BaAuGa (space group P213), (110) surface
functional: r2SCAN meta-GGA
surface energy per unit area: 0.73 J/m^2

Al5CuSe8 (space group F-43m), (210) face
functional: r2SCAN meta-GGA
surface energy per unit area: 0.47 J/m^2

GaIrLa2 (space group P2_1/m), (10-1) face
functional: r2SCAN+rVV10
workfunction: 2.55 eV

BaCaGa4O8 (space group Imm2)
functional: r2SCAN meta-GGA
volume per atom: 13.9 A^3/atom
experimental value: volume 14.01 Å³/atom (293 K, diffraction)

shortite C3Ca2Na2O9
functional: HSE06 hybrid DFT
computed minimum direct band gap: 6.74 eV
experimental value: optical gap 6.05 eV (powder, UV cutoff edge in diffuse reflectance)

Ti(CO3)2 (space group P-3)
functional: HSE06 hybrid DFT
computed electronic band gap: 3.95 eV

ScZr2Sb (space group I-4), (001) surface
functional: r2SCAN meta-GGA
surface energy per unit area: 1.39 J/m^2

Bi12In3O28W (space group P1)
functional: r2SCAN meta-GGA
remark: the magnetic order is undecided
largest local moment: 0.26 μ_B
saturation magnetization: 0.02 T
energetic preference for ferromagnetism over the lowest-lying alternative ordering: 0.0 meV per magnetic atom